{"compound": "marcasite-type OsP2", "space_group": "Pnnm", "system": "-1% uniaxial strain along [100]", "method": "DFT-LDA", "volume [Å³/atom]": 14.5, "expt.": "unstrained OsP2 (Pnnm): volume = 14.64 Å³/atom (diffraction)"}
{"compound": "Fe2NiAu3", "space_group": "Fd-3m", "method": "GGA-PBE", "largest spin moment on one atom [μB]": 2.770}
{"compound": "BaSr2Ti3O9", "space_group": "P-3m1", "system": "+1.5% biaxial strain in the (0001) plane", "method": "HSE", "calculated band gap [eV]": 3.11}
{"compound": "BaHfO2F2", "space_group": "R3m", "method": "SevenNet-l3i5 (machine-learned potential)", "volume [Å³/atom]": 14.9}